First-principles data

At the N12-SX level, CuAgAlFeS₄ in I4̄, #82 (SL with (m, n) = (1, 1)) (remark: not the ground state) shows a net magnetization of 0.6 μ_B/atom.
At the DFT-LDA level, MoAu₃ in I4/mmm, #139 shows a net magnetization of 0.2 μ_B/atom.
At the MGGAC level, FeNi2 in P-3m1 shows a net magnetization of 1.4 μ_B/atom. Measurements on FeNi2 (alloy, Fm-3m) find a saturation moment per atom of 1.444 μB (2 K, SQUID).
According to DFT (PBEsol), Ti₁₀VCr in P6̄2m, #189 (SL with (m, n) = (2, 2)) has a net magnetization of 0.2 μ_B/atom.